Simulation summary

Crystal; Space group; Method; Remark; Result; lab value
matlockite (PbClF); P4/nmm; HSE; -; heat of formation -1.8 eV per atom; formation enthalpy -534.7 kJ/mol (298 K)
potassium beryllium phosphate; No. 146; r²SCAN; -; computed band gap Eg 6.1 eV; -
LuIr8; No. 139; GGA-PBE; -; mean atomic volume 15 A^3/atom; -
Fe2VS4; No. 7; r2SCAN+rVV10; -; heat of formation -0.8 eV per atom; -
Ba122; No. 139; r2SCAN+rVV10; -; heat of formation -0.7 eV per atom; -
(C3H3N3)2(I2); No. 2; r2SCAN+D4; -; mean atomic volume 15 A^3/atom; -
LaCu3Zn2; No. 191; r²SCAN; -; "volumetric mass density 7.73 g cm⁻³; energy above the lowest-energy combination of other phases 33 meV/atom; E_coh 3.31 eV per atom; total density of states (TDOS) at EF 0.54 per eV per atom"; -
AgSe; No. 194; r²SCAN; -; "volumetric mass density 7.46 g cm⁻³; energy above the lowest-energy combination of other phases 105 meV/atom; E_coh 2.70 eV per atom; total density of states (TDOS) at EF 0.54 per eV per atom"; -
anti-CdCl2-type cesium oxide; -; r2SCAN+rVV10; -; "modulus of rigidity (G) 7 GPa; tensile modulus 17 GPa"; -
Rh3SnB; No. 127; GGA-PBE; -; mean atomic volume 14 A^3/atom; -
TlYSe2; No. 166; DD-r2SCANH with spin-orbit coupling; -; computed band gap Eg 2.0 eV; -
Co2CrCl6; No. 12; r2SCAN+U+rVV10; -; "current spin polarization P (maximized over direction) 0.0 %; maximal altermagnetic spin-splitting energy 0.00 eV; mean altermagnetic spin-splitting energy ⟨ΔE⟩ 0.000 eV"; -
Ba2LaN2; P63/mmc; r2SCAN+rVV10; the magnetic order is undecided; magnetization M 0.0 μB/atom; -
Fe3Ni4As4; No. 121; r²SCAN; -; "site magnetic moment (max.) 3.22 μ_B; magnetization 0.84 T; magnitude of the spin polarization at the Fermi level 100 %; E(lowest non-FM order) − E(FM) 34 meV per magnetic atom"; -
Gd4AsP2; No. 15; r²SCAN; -; heat of formation -1.5 eV per atom; -
thionyl fluoride; No. 19; r2SCAN+D4; -; mean atomic volume 15 A^3/atom; -
LaMgO; No. 129; vdW-DF3-opt2; -; heat of formation -1.9 eV per atom; -
NaAgPO4; No. 49; r²SCAN; -; "volumetric mass density 3.64 g cm⁻³; E_coh 4.40 eV per atom"; -
Na3Bi3O8; No. 6; r2SCAN+D3; -; magnetization M 0.0 μB/atom; -
TeSe2; No. 10; r2SCAN+D4; -; heat of formation 0.0 eV per atom; -
La2CuFeO6; No. 14; r²SCAN; -; computed band gap Eg 0.3 eV; -
Cs2NaGaF6; No. 164; HSE; -; computed band gap Eg 8.3 eV; -
Gd2MnFeC4; No. 115; r²SCAN; -; "site magnetic moment (max.) 6.96 μ_B; magnetization 0.00 T; magnitude of the spin polarization at the Fermi level 0.0 %; E(lowest non-FM order) − E(FM) -62 meV per magnetic atom"; -
FePt3H; No. 221; r²SCAN; -; heat of formation -0.1 eV per atom; -
WMo2N2; No. 139; GGA-PBE; -; heat of formation -0.2 eV per atom; -
DyRhBi; Pnma; r²SCAN; -; "volumetric mass density 11.77 g cm⁻³; energy above the lowest-energy combination of other phases 26 meV/atom; total density of states (TDOS) at EF 0.47 per eV per atom"; -
Na3Sc2(BO3)3; No. 167; r²SCAN; -; mean atomic volume 13 A^3/atom; volume 12.53 Å³/atom (293 K, diffraction)
Mg4Mn2As2Te3; No. 166; r2SCAN+rVV10; -; mean atomic volume 23 A^3/atom; -
palladium(III) oxide; No. 167; r²SCAN; the magnetic order is undecided; magnetization M 0.1 μB/atom; -
Cs4PbMnS4; I222; GGA-PBE; -; "volumetric mass density 4.10 g cm⁻³; energy above the lowest-energy combination of other phases 14 meV/atom; E_coh 3.11 eV per atom"; -
CdFe2F6; No. 12; r2SCAN+U; -; heat of formation -2.5 eV per atom; -
LaFe2P2; No. 139; r2SCAN+rVV10; -; magnetization M 0.0 μB/atom; -